DFT results

formula & space group & case & functional & remark & result & experiment \\
\hline
SnBiSbTe4 & R3m & sheet, 2L & optB88-vdW & - & cleavage energy 0.37 J/m2 & - \\
MoTa3O8 & Cm & - & hybrid DFT (HSE06) & - & total magnetic moment per atom 0.18 μ_B/atom & - \\
HfZrTiN3(010) surface & Imm2 & 6.7 Å thick film & DFT-PBE & - & work function 2.48 eV & - \\
PbSbS2Br & C2/m & - & DFT (r2SCAN) & - & mean atomic volume 29.1 Å³ per atom & - \\
cubic rubidium sulfide & - & - & PET-MAD-S 1.6+D3(BJ) (machine-learned potential) & - & mean atomic volume 38.0 Å³ per atom & volume 37.31 Å³/atom (diffraction) \\
CrB-type scandium monosilicide & - & - & DFT-PBEsol & - & mean atomic volume 17.6 Å³ per atom & - \\
ScSb3Se2Te4 & - & Sb-site Sn (site 2 of 3) in a sheet, 1 of 6 replaced & DFT (r2SCAN) & doubtful & work function 4.90 eV & - \\
boron nitride & P-6m2 & sheet, number of layers: 1 & hybrid DFT (HSE06) & - & E_vac − E_VBM 6.63 eV & - \\
ZnCo3Br8 & - & sheet & DFT (r2SCAN) & doubtful: the cell and its end members may not have kept one structure & E_mix (reference: CoBr2 and ZnBr2 sheets of the same type) 0.332 meV/atom & - \\
delafossite copper indium oxide(10-10) surface & R-3m & 5.7 Å thick film & DFT-PBEsol & - & γ_surf 1.35 J/m2 & - \\
Pd2InSb & P4/mmm & Sb-site Al, Al doping level: 12.5% & DFT-PBEsol & doubtful: differences from other cells or methods may come from unequal k-meshes, smearings or other settings & DOS within ~0.4 eV of E_F 0.371 states/eV per atom & - \\
FeNi(11-20) surface & P-6m2 & 8.8 Å thick film & DFT-PBE & - & total magnetic moment per atom 1.73 μ_B/atom & - \\
magnesium tin nitride & P-6m2 & neutral missing Sn atom, 32-atom supercell & DFT-PBEsol & - & mean outward displacement of first-shell atoms from the defect site 0.103 angstrom; maximum displacement of a host atom from its unrelaxed position 0.146 angstrom & - \\
ordered Al0.25In0.5Ga0.25As0.25P0.75 & Cm & - & DFT-PBEsol & - & mean atomic volume 23.3 Å³ per atom & - \\
Hf2ZrS2Se4 & P3m1 & Se-site Sb (site 3 of 4), 1 of 16 replaced & DFT-PBE & doubtful: it includes the strain energy of another functional's geometry & energy of substitution 2.53 eV & - \\
potassium dithioferrate & C2/c & S-site Sb, 1 of 16 replaced & PBE0 & doubtful & net spin magnetization integrated over the cell 1 μB & - \\
ordered GaTe0.5Se0.5 & Cm & sheet, 3L & PBE+D3 & - & theoretical energy gap 0.46 eV & GaTe0.5Se0.5 (alloy, monoclinic, C2/m): band gap 1.8 eV (nanostructure, photoluminescence) \\
Cd2TiSnO6 & R3 & - & DFT-PBEsol & - & ε(0) 17.5 & - \\
sphalerite zinc telluride & - & - & hybrid DFT (HSE06) & - & theoretical minimum direct energy gap 1.996 eV & band gap 2.25 eV (zinc blende) \\
Ti2NbN3 & I4/mmm & Nb-site Bi, 1 of 5 replaced & DFT (r2SCAN) & - & a-axis length 3.094 angstrom; length of lattice vector c 13.04 angstrom; mean distance between the dopant and its 6 nearest neighbours 2.312 angstrom; volumetric strain based on volume per atom 4.365 % & - \\
ScFeGe & P31m & Fe-site Mo, 1 of 9 replaced & DFT-PBE & - & energy of substitution 0.58 eV & - \\
LaScTe3 & P3m1 & sheet, 2L & PBE+D3(BJ) & - & avg. NN distance r_NN 2.879 angstrom; thickness between the outermost atoms 18.02 angstrom; average interlayer spacing 10.60 angstrom & - \\
ordered Hf0.5Ti0.5MoSi2 & C2/m & - & DFT-PBEsol & - & formation energy -0.45 eV/atom & - \\
Cu2SnBi(11-20) surface & P-6m2 & 4.2 Å thick film & MS2 & doubtful & DOS within ~0.2 eV of E_F 0.386 states/eV per atom & - \\